crystal, space group, case, functional, result, experiment
GaB4O6N, P63mc, -, AFQMC on the volume (with the RPA's size correction and r2SCAN's curve), V_AFQMC 7.81 Å³/atom; auxiliary-field QMC bulk modulus B 275 GPa, -
RbHgCl3, R-3c, -, hybrid DFT (HSE06), calculated E_gap 4.4 eV, -
Cs2MgBr2Cl2, Pnma, -, HSEsol, calculated E_gap 5.8 eV, -
LaB3O6, C2, -, DFT (r2SCAN), average volume per atom 13 Å³/atom, LaB3O6 (C2/c): volume = 10.53 Å³/atom (diffraction)
Sc2CoIn, P4/mmm, -, DFT-PBEsol, formation energy from the elements -0.4 eV/atom, -
Tl3CrBrCl4, I4/mcm, -, r2SCAN+U+rVV10, magnetization M 0.0 μ_B/atom, -
gadolinium hafnate, Fd-3m, -, DFT (r2SCAN), magnetization M 0.0 μ_B/atom, -
Li2Tl(CN)3, Cm, -, DFT (r2SCAN), density 3.10 g/cm^3; decomposition energy ΔE_d (compound minus competing phases) 374 meV per atom; atomisation energy per atom 4.77 eV/atom, -
Gd4O5F2, R-3m, -, DFT (r2SCAN), formation energy from the elements -3.9 eV/atom, -
potassium ruthenate, P-62m, -, DFT (r2SCAN), formation energy from the elements -1.5 eV/atom, -
Zr2Cu3Be14, R3m, -, DFT (r2SCAN), formation energy from the elements -0.2 eV/atom, -
ordered Rb0.8K0.2Au, I4/m, -, DFT-PBE, formation energy from the elements -0.3 eV/atom, -
Cr3SCl7, P3m1, -, r2SCAN+rVV10, formation energy from the elements -1.5 eV/atom, -
CsN3, C2/m, -, G0W0 with the Bethe-Salpeter equation (from r2SCAN), lowest direct excitonic transition energy from G₀W₀ and the Bethe–Salpeter equation 4.69 eV; calculated E_b of the optical-gap exciton 3.07 eV, -
Cs3CoS3, C2/m, -, DFT-PBEsol, formation energy from the elements -0.9 eV/atom, -
Rh3AgZn4, P4/mmm, -, DFT (r2SCAN), elastic shear modulus 73.4 GPa; elastic modulus 193 GPa, -
CsTiF4, P4/nmm, -, DFT (r2SCAN), "largest atom-resolved magnetic moment 0.68 μB; magnetisation μ_0M 0.00 T; lowest energy among non-FM spin configurations, referenced to FM -26 meV per magnetic atom", -
orthorhombic perovskite SrNbO3, -, -, DFT (r2SCAN), density 5.80 g/cm^3; decomposition energy ΔE_d (compound minus competing phases) -1 meV per atom; atomisation energy per atom 6.45 eV/atom; D(E_F) 0.26 per eV per atom, -
KBaSb, P63/mmc, -, the learned potential PET-MAD, MLIP energy of the lowest competing structure found relative to the crystal (both relaxed with the same MLIP) 40 meV per atom, -
NiAs-type MnSe, P63/mmc, -, r2SCAN+rVV10, formation energy from the elements -0.9 eV/atom, MnSe (Fm-3m): formation enthalpy = -172 kJ/mol
Li2AgF6, C2/m, -, hybrid DFT (HSE06), "largest atom-resolved magnetic moment 0.41 μB; magnetisation μ_0M 0.00 T; lowest energy among non-FM spin configurations, referenced to FM -3 meV per magnetic atom", -
CsInF4, P4/mmm, -, hybrid DFT (HSE06), calculated E_gap 6.4 eV, -
K2Ni3Se4, Fmmm, -, DFT (r2SCAN), formation energy from the elements -0.7 eV/atom, -
FeCl2·2H2O, C2/m, -, r2SCAN+U+rVV10, density 2.48 g/cm^3; decomposition energy ΔE_d (compound minus competing phases) -12 meV per atom, "density = 2.39 g/cm³ (monoclinic, 298 K)"
orthorhombic lanthanum manganite, -, -, DFT (r2SCAN), "largest atom-resolved magnetic moment 3.39 μB; magnetisation μ_0M 0.78 T; unsigned degree of spin polarisation at E_F 100 %; lowest energy among non-FM spin configurations, referenced to FM 50.1 meV per magnetic atom", ordered moment = 3.7 μB (for Mn)
TlGaF4, P4/mbm, -, HSEsol, calculated E_gap 5.4 eV, -
Co2SnSe3S, Cm, transition: Néel, "r2SCAN linear response, mean field", molecular-field Néel point from a linear-response calculation 470 K, -
MgHfS2, P63/mmc, -, DFT (r2SCAN), average volume per atom 17 Å³/atom, -
PbMnSi2O6, C2/c, -, r2SCAN+U, density 5.56 g/cm^3, -
potassium hexafluoroantimonate(V), P-31c, -, DFT (r2SCAN), high-frequency dielectric constant ε_∞ (r2SCAN) 1.78, -
NH4HPCl3, C2/m, -, r2SCAN+D4, density 1.65 g/cm^3; decomposition energy ΔE_d (compound minus competing phases) 56 meV per atom, -
Li4CoO2F3, R-3m, NSP calculation, r2SCAN+rVV10, formation energy from the elements -2.6 eV/atom, -